Simulation summary

Li2BiSbO4 (space group P2/m)
functional: PBEsol
bulk modulus B: 76 GPa

Cs3TaS2Se2 (space group Fmm2)
functional: PET-OMAD-S (machine-learned potential)
bulk modulus B: 16 GPa

SnPtS2TeSe (space group C2/m), +2.4% uniaxial strain along [010], other dimensions held
functional: HSE06+D3(BJ)
computed direct band gap: 1.107 eV

TiPtGe (space group P63/mmc)
functional: PBEsol
ΔHf: -0.78 eV atom⁻¹

TiVSi2 (space group Immm)
functional: HSE12+SOC
computed electronic band gap: 0.00 eV

TiWSSe3 (space group P3m1)
functional: rVV10
bulk modulus B: 47 GPa

Mo2RhNi (space group P4/mmm)
functional: PET-OMat-S (machine-learned potential)
lowest Γ-point phonon frequency excluding acoustic modes (imaginary reported as negative): 131.6 cm^-1

RbAuSe2O8 (space group P-1)
functional: HSE06
average volume per atom: 17.4 Å^3/atom
measured: RbAuSe2O8 (C2/m): volume 15.55 Å³/atom (diffraction)

BiSbTe3 (space group P2/m)
functional: rVV10
average volume per atom: 35.2 Å^3/atom

Ti2PtNiGe2 (space group R3m), +2% uniaxial strain along [0001], other dimensions held
functional: PBEsol
remark: without LO-TO splitting
highest phonon wavenumber at q = 0 (without LO–TO splitting): 284 cm^-1

Rh6AsP3 (space group Fmm2)
functional: PET-MAD-S 1.6 (machine-learned potential)
remark: doubtful: the cell and its end members may not have kept one structure
alloy formation enthalpy from the P-4m2 parent compounds Rh3P2 and Rh3As2: 3.471 meV atom⁻¹

In2Al2P3As (space group P-4m2)
functional: r2SCAN
lowest Γ-point phonon frequency excluding acoustic modes (imaginary reported as negative): 54.07 cm^-1

LiBeP (space group F-43m)
functional: r2SCAN+D3(BJ)
effective mass of electrons: 0.30 m0

GaIn4As3P2 (space group R3m)
functional: HSE06
computed electronic band gap: 0.53 eV

Sc3Ru2Tl (space group P4/mmm)
functional: r2SCAN
lattice constant a: 3.282 Å
lattice parameter c: 10.29 Å
density: 8.111 g/cm^3
⟨dNN⟩: 2.811 Å
average bond length from Ru to its 8 closest atoms: 2.778 Å

HfO2 (space group P42/nmc)
functional: PBEsol
remark: doubtful: two programs disagree under PBEsol
static dielectric constant: 81.9
measured: HfO2 (phase not stated): static permittivity 25 (bulk value)